| Crystal | Symmetry | Case | Method | Cell volume per atom [A^3/atom] | observed |
|---|---|---|---|---|---|
| tantalum | Im-3m | +1.5% biaxial strain in the (001) plane | EAM (force field) | 18.3 | unstrained Ta (Im-3m): volume = 18.01 Å³/atom (diffraction) |
| Ru3RhAl4 | Im-3m | - | DFT-r2SCAN | 13.3 | - |
| ScAlN2 | R-3m | R-3m order with 12% unlike pairs | DFT-r2SCAN | 9.8 | - |
| Ag2In | P63/mmc | at 10 GPa | DFT-PBE | 17.8 | - |
| PbBe2Ge2 | P4/nmm | - | PET-MAD-S 1.6 (machine-learned potential) | 16.7 | - |
| BaPbZr2O6 | P4/mmm | -3% uniaxial strain along [110] | PET-OMAD-S (machine-learned potential) | 14.2 | - |
| Ta5NbN6 | Cm | -0.5% biaxial strain in the (010) plane | DFT-r2SCAN | 11.3 | - |
| CoNiGeSi | Pmn21 | +2.4% uniaxial strain along [010] | DFT-PBE | 12.8 | - |
| WMoTe4 | P-6m2 | - | rev-vdW-DF2 | 25.4 | - |
| CaAl2Si2 | P-3m1 | - | SevenNet-0 (machine-learned potential) | 21.3 | volume = 21.11 Å³/atom (diffraction) |
| CdZnSeTe | Pmm2 | - | DFT-PBEsol | 27.8 | - |
| KNaNiF4 | I4mm | -2% uniaxial strain along [110] | DFT-PBEsol | 13.7 | - |